First-principles data

| Formula | Space group | Method | Volume [Å³/atom] | experimental value |
|---|---|---|---|---|
| rhombohedral As4SeS2 | R-3m | r²SCAN+rVV10 | 21.8 | - |
| Cu3Au-type ScIr3 | - | DFT-r2SCAN | 15.0 | - |
| Ba2Sr2CaTi5O15 | Amm2 | DFT-HSE06 | 12.2 | - |
| monoclinic potassium titanium oxide (K6Ti2O7) | P2_1/c | DFT-r2SCAN | 19.1 | volume 19.16 Å³/atom (diffraction) |
| orthorhombic barium platinum germanide (BaPt5Ge2) | Pnma | DFT-r2SCAN | 18.8 | - |
| cubic zinc scandium oxide (ZnSc2O4) | Fd-3m | HSEsol | 11.6 | - |
| triclinic magnesium vanadium oxide (MgV5O12) | P1 | r²SCAN+U | 13.4 | - |
| orthorhombic Zn2AlO2N | Cmc2_1 | DFT-r2SCAN | 11.3 | - |